compound & symmetry & case & theory & result & experimental value \\
\hline
Sc$_{2}$BiSe & Pmmn, orthorhombic & - & PET-MAD-S 1.6 (machine-learned potential) & ΔE$_{f}$ -1.30 eV/atom & - \\
demicheleite-(Cl) (BiSCl) & Pnma & - & LDA & calculated band-gap energy 1.56 eV & band gap 1.89 eV (experimental value quoted from Springer Materials) \\
TeSe$_{3}$O & P1, triclinic & +1.5% isotropic strain within the (001) plane & TASK & electron effective mass m* 1.10 m0 & - \\
Cs2MnF6 & P-3m1 & +2% biaxial strain in the (0001) plane & r²SCAN & maximum atom-resolved spin moment 2.785 Bohr magnetons & - \\
SrPd$_{5}$ & F$\bar{4}$3m, cubic & - & LDA & average DOS within approximately ±0.2 eV of the Fermi level 0.770 states/eV per atom & - \\
ZrNb$_{2}$Pt & Ama2, orthorhombic & at 1.5 GPa & PBEsol & average DOS within approximately ±0.2 eV of the Fermi level 0.673 states/eV per atom & - \\
LaLuSe$_{3}$ & Pnma, orthorhombic & - & HSE06 & mean atomic volume 27.6 Å³ per atom & - \\
GdNbO4 & I41/a & - & PBEsol & a-axis lattice constant 5.220 Å; lattice parameter c 11.02 Å; mass density 6.947 g/cm^3; nearest-neighbor distance averaged over all atoms 1.954 Å; shortest Nb–neighbor distance in the first coordination shell 1.872 Å; distance from niobium to the furthest atom in its first coordination sphere 1.872 Å & - \\
C$_{5}$FeO$_{5}$ & C2/c, monoclinic & at 8 GPa & optB86b-vdW & electron effective mass m* 4.10 m0 & - \\
Cu$_{2}$SnTe$_{3}$ & Cc, monoclinic & chemically ordered, P1 & PET-OMat-S (machine-learned potential) & ΔE$_{f}$ -0.15 eV/atom & Cu2SnTe3 (phase not stated): formation enthalpy -118.7 kJ/mol (298 K, EMF) \\
GeSSe & Ima2, orthorhombic & - & rVV10 & electron effective mass m* 0.51 m0 & - \\
β-tungsten trioxide & Pbcn, orthorhombic & at 8 GPa & HSE06 & distance from oxygen to the furthest atom in its first coordination sphere 1.962 Å; ΔV/V$_{0}$ -11.25 % & - \\
Pb$_{3}$CdSSe$_{3}$ & P4mm, tetragonal & +0.5% isotropic strain within the (001) plane & vdW-DF2 & strain energy per atom 0.405 meV/atom; ⟨σ$_{∥}$⟩ (tension positive) 0.489 GPa & - \\
β1-Cu$_{3}$Al & - & +0.75% isotropic strain within the (110) plane & r²SCAN & mass density 7.393 g/cm^3; nearest-neighbor distance averaged over all atoms 2.503 Å; shortest Al–neighbor distance in the first coordination shell 2.503 Å; distance from aluminum to the furthest atom in its first coordination sphere 2.523 Å; (110) out-of-plane strain -0.461 % & - \\
Ni$_{2}$Cu$_{7}$Sn$_{3}$ & P3m1, trigonal & - & r²SCAN & average DOS within approximately ±0.4 eV of the Fermi level 0.304 states/eV per atom & - \\
C$_{13}$H$_{6}$S$_{12}$ & P$\bar{1}$, triclinic & at 0.5 GPa & HSE06+D3 & distance from sulfur to the furthest atom in its first coordination sphere 1.823 Å; ΔV/V$_{0}$ -5.145 % & - \\